{"formula": "F2 Pb1", "sg": "Fm-3m", "xc": "GW (G0W0@PBE)", "calculated min. direct gap [eV]": 6.447, "lab value": "band gap 5.0 eV (CaF2 type, approximate)"}
{"formula": "Hg1 Pb1 Se2", "sg": "P3m1", "xc": "GLLB-SC", "calculated min. direct gap [eV]": 1.184}
{"formula": "In1 N2 Tl1", "sg": "P3m1", "case": "+2% biaxial strain in the (10-10) plane", "xc": "PBE0", "remark": "doubtful: the step to a band edge, which was taken from another method's bands, may not hold here", "calculated min. direct gap [eV]": 0.842}
{"formula": "zinc blende AlP", "sg": "F-43m", "xc": "vdW-DF2", "calculated min. direct gap [eV]": 3.101, "lab value": "smallest direct gap 3.6 eV (298 K, at zone centre)"}
{"formula": "O3 Pb1 Zr1", "sg": "Amm2", "case": "-2.4% uniaxial strain along [100]", "xc": "HSEsol", "calculated min. direct gap [eV]": 3.954}
{"formula": "cubic CaTiO3", "sg": "Pm-3m", "case": "at 8 GPa", "xc": "BLYP", "calculated min. direct gap [eV]": 2.399, "lab value": "CaTiO3 (orthorhombic perovskite, Pnma) at ambient pressure: smallest direct gap 3.5 eV (Gamma-Gamma, approximate)"}
{"formula": "O3 Pb1 Sn1", "sg": "Amm2", "xc": "HSE06 hybrid DFT", "calculated min. direct gap [eV]": 3.315, "lab value": "O3 Pb1 Sn1 (Fd-3m): band gap 2.8 eV (powder, UV-vis diffuse reflectance)"}
{"formula": "Si2N2O", "sg": "Cmc21", "case": "at 16 GPa", "xc": "DFT (PBEsol)", "calculated min. direct gap [eV]": 6.097}
{"formula": "Al4 Ga2 N1 P5", "sg": "P3m1", "xc": "HSE06 hybrid DFT", "calculated min. direct gap [eV]": 0.636}
{"formula": "ordered Zn0.8Cd0.2S", "sg": "I-4m2", "xc": "HSE06 hybrid DFT", "calculated min. direct gap [eV]": 3.067, "lab value": "Zn0.8Cd0.2S (alloy, F-43m): band gap 3.25 eV (film, 190 nm, optical absorption)"}
{"formula": "Ca2 O6 Sn1 Zr1", "sg": "Fm-3m", "xc": "DFT (PBE)", "calculated min. direct gap [eV]": 3.615}
{"formula": "Mg1 O3 Zn2", "sg": "I-4m2", "xc": "vdW-DF-C09", "calculated min. direct gap [eV]": 1.528, "lab value": "Mg1 O3 Zn2 (alloy, P63mc): band gap 3.99 eV (film, optical transmission)"}
{"formula": "ordered In0.5Ga0.25Al0.25N", "sg": "Cm", "case": "+2% biaxial strain in the (001) plane", "xc": "HSE06@PBE", "calculated min. direct gap [eV]": 1.643}
{"formula": "ordered WS1.5Se0.5", "sg": "P3m1", "xc": "HSE06@PBE", "calculated min. direct gap [eV]": 2.012}
{"formula": "Mg1 O6 Sn5", "sg": "P4mm", "xc": "DFT-LDA", "calculated min. direct gap [eV]": 1.435}
{"formula": "NiAs-type MnSe", "sg": "P63/mmc", "case": "+1% biaxial strain in the (0001) plane", "xc": "DFT (PBE)", "remark": "doubtful: the gap is so narrow that the bands may be crossed or inverted", "calculated min. direct gap [eV]": 0.516, "lab value": "MnSe (F-43m): band gap 3.4 eV (film)"}